{"compound": "NbRu3C", "space_group": "Pm-3m", "method": "DFT-r2SCAN", "magnetization M [μB/atom]": 0.00}
{"compound": "magnesium iron oxide MgFe2O4", "space_group": "Fd-3m", "method": "r2SCAN+U", "atomic volume [A^3/atom]": 10.8, "measured": "volume = 10.43 Å³/atom (diffraction)"}
{"compound": "ordered Mg0.5Cd0.5Se0.5S0.5", "space_group": "P3m1", "method": "strained cells' stresses (r2SCAN+rVV10)", "P-wave modulus (AMSET input) [GPa]": 78}
{"compound": "CuMn2(PO4)2", "space_group": "P-1", "method": "r2SCAN+U", "shear elastic modulus [GPa]": 35, "tensile modulus [GPa]": 94}
{"compound": "NaZn2InTe4", "space_group": "I-42m", "method": "DFT-r2SCAN", "magnetization M [μB/atom]": 0.00}
{"compound": "yttrium indium nitride Y6In2N", "space_group": "Fm-3m", "system": "(111) slab", "method": "DFT-r2SCAN", "surface energy γ [J/m²]": 0.98}
{"compound": "potassium vanadium telluride KV2Te3", "space_group": "P21/m", "method": "r2SCAN+rVV10", "E_f [eV/atom]": -0.71}
{"compound": "Zr2PdSb3", "space_group": "P-4m2", "system": "(001) surface", "method": "r2SCAN+rVV10", "surface energy γ [J/m²]": 0.98}
{"compound": "CaY2Te4", "space_group": "C2/m", "method": "DFT-HSE06", "static dielectric constant": 13.1}
{"compound": "intermetallic In5Bi3", "space_group": "I4/mcm", "system": "(301) slab", "method": "r2SCAN+rVV10", "surface energy γ [J/m²]": 0.51}
{"compound": "thorium niobium silicide ThNbSi3", "space_group": "P63/mmc", "system": "(20-21) slab", "method": "DFT-r2SCAN", "E_vac − E_F [eV]": 3.76}
{"compound": "Zr3CBi", "space_group": "Cmcm", "method": "the Boltzmann equation for a metal (on r2SCAN's electron-phonon coupling, with PBEsol's spin-orbit correction)", "r2SCAN electron mean free path at 300 K, including any spin-orbit correction [nm]": 4.7, "ρ_ph(300 K) from r2SCAN with any SOC correction [micro-ohm cm]": 52.28, "r2SCAN resistivity of a square wire of width 8 nm at 300 K, including any spin-orbit correction [micro-ohm cm]": 47.4, "τ_Drude(300 K) [fs]": 10.67, "resistivity anisotropy ρ_max/ρ_min (r2SCAN, with any spin-orbit correction)": 2.97, "ρ_ph(300 K) along the best-conducting direction (r2SCAN, SOC-corrected where applicable) [micro-ohm cm]": 33.68}
{"compound": "1T-LiTiSe2", "space_group": "P-3m1", "method": "r2SCAN+rVV10", "atomic volume [A^3/atom]": 18.5}
{"compound": "lanthanum nickel copper antimonide La2Ni4CuSb3", "space_group": "P-4m2", "method": "DFT-r2SCAN", "second-highest principal plasma energy divided by the highest": 1, "flat-surface solar absorptance [%]": 49, "visible light transmission (VLT) at 10 nm film thickness [%]": 32, "−ε_1/ε_2 at 633 nm": 0.00, "reflectivity at 633 nm [%]": 46, "reflectivity difference ΔR between polarisations at λ = 633 nm [points]": 2}
{"compound": "lanthanum cobalt germanide LaCo2Ge2", "space_group": "I4/mmm", "system": "(001) slab", "method": "DFT-r2SCAN", "E_vac − E_F [eV]": 2.03}
{"compound": "plutonium silicide Pu2Si3", "space_group": "Fmmm", "system": "wavelength: 555, thickness: 200", "method": "r2SCAN, from the optical spectrum", "ω_p,intra [eV]": 1.07}